Q: What does SevenNet-0 (machine-learned potential) give for DyScTe2 (space group No. 166)?
A: The formation energy is -1.26 eV per atom.

Q: What does PW91 give for Cr7W (space group No. 10)?
A: The calculated band gap is 0.00 eV.

Q: What does r2SCAN meta-GGA give for NbVGa6 (space group C2/m) (remark: doubtful: it includes the strain energy of another functional's geometry)?
A: The formation energy is -0.29 eV per atom.

Task: estimate the r2SCAN meta-GGA result for Mg4O8SiSn (space group No. 216) (biaxially strained by +3% in the (001) plane).
Answer: mean electron effective mass 0.34 electron masses

Q: What does DFT (PBEsol) give for Au2Ag3In3 (space group Pmm2) (-4.5% uniaxial strain along [100], other dimensions held)?
A: The density of states within about 0.2 eV of the Fermi level is 0.270 states/eV per atom and the uniaxial stress, positive in tension is -6.491 GPa.

Task: estimate the DFT (PBE) result for Pb2Mg3As2O2 (space group I4/mmm).
Answer: calculated band gap 0.00 eV

Task: estimate the DFT (PBEsol) result for FeO3P (space group No. 160) (biaxially strained by -1.5% in the (0001) plane) (remark: doubtful).
Answer: energy relative to the unstrained cell 4.902 meV/atom

Q: What does DFT (PBE) give for NbSi4W (space group No. 12) (biaxially strained by +1.5% in the (100) plane)?
A: The lattice constant a is 8.641 Å, the lattice constant b is 3.305 Å, the lattice constant c is 6.614 Å, the density is 7.397 g/cm³, the mean distance to the nearest neighbour is 2.654 Å and the shortest distance from Si to its first shell of neighbours is 2.646 Å.

Task: estimate the r2SCAN meta-GGA result for As2BIn (space group No. 115) (+4.5% biaxial strain in (001), no Poisson relaxation).
Answer: lowest optical phonon at the zone centre (negative if imaginary) 90.46 cm⁻¹

Q: What does DFT-LDA give for F4HgK2 (space group No. 139) (remark: without LO-TO splitting)?
A: The highest zone-center phonon frequency is 432 cm⁻¹.

Q: What does PET-OMat-S (machine-learned potential) give for Ga2InSb3 (space group No. 156)?
A: The bulk modulus is 40 GPa.

Q: What does WC give for a sheet of ZrSn3S8?
A: The calculated smallest direct gap is 1.133 eV.

Q: What does PBE+D3(BJ) give for Hg2IP (space group No. 156)?
A: The volume is 31.8 Å³ per atom.

Task: estimate the SevenNet-l3i5+D3(BJ) (machine-learned potential) result for a two-dimensional structure of InSSbTe2 (cell parameters taken from BiSbSTe2).
Answer: lowest optical phonon at the zone centre (negative if imaginary) 28.42 cm⁻¹

Q: What does DFT (PBE) give for AuCdSb (space group No. 216) (+1.2% axial strain in the [001] direction)?
A: The density is 9.613 g/cm³, the mean distance to the nearest neighbour is 2.892 Å, the shortest distance from Au to its first shell of neighbours is 2.892 Å, the longest distance from Au to its first shell of neighbours is 2.892 Å and the mean transverse strain is -0.507 %.

Q: What does PW91 give for Hg8S7Se (space group P3m1)?
A: The calculated band gap is 0.00 eV.

Q: What does PET-OMAD-S (machine-learned potential) give for AlN5Sc2Y2 (space group No. 160)?
A: The shear modulus (Hill average) is 123.5 GPa, the Young's modulus (Hill average) is 304.1 GPa, the elastic constant C11 is 355.4 GPa, the elastic constant C12 is 117.9 GPa, the elastic constant C13 is 89.05 GPa and the elastic constant C33 is 392.9 GPa.

Task: estimate the DFT (PBE) result for Au2Ni3Sn2 (space group No. 12) (+0.75% axial strain in the [001] direction).
Answer: volume 17.5 Å³ per atom

Q: What does PET-OMAD-S (machine-learned potential) give for C3V2W (space group No. 190)?
A: The lowest optical phonon at the zone centre (negative if imaginary) is 187.4 cm⁻¹.

Task: estimate the DFT (PBE) result for a two-dimensional structure of S2V (uniaxial strain of -1.5% parallel to the shortest primitive vector).
Answer: largest spin moment on one atom 0.922 μB, energy relative to the unstrained cell 2.060 meV/atom and uniaxial stress, positive in tension -1.452 N/m

Q: What does DFT (PBE) give for LaPd2 (space group No. 191) (biaxially strained by -2% in the (0001) plane)?
A: The volume is 22.5 Å³ per atom.

Task: estimate the PET-MAD-S 1.6 (machine-learned potential) result for Ge4NiRu (space group No. 166) (+1% axial strain in the [11-20] direction).
Answer: energy relative to the unstrained cell 0.277 meV/atom and uniaxial stress, positive in tension 0.559 GPa

Experiment gives unstrained AlLiO2 (P41212) a volume of 10.52 Å³/atom (diffraction).
Q: What does DFT (PBEsol) give for gamma-AlLiO2 (biaxially strained by -1.6% in the (001) plane)?
A: The volume is 10.3 Å³ per atom.

Task: estimate the DFT (PBEsol) result for B2MgO6Sn (space group No. 148).
Answer: formation energy -2.40 eV per atom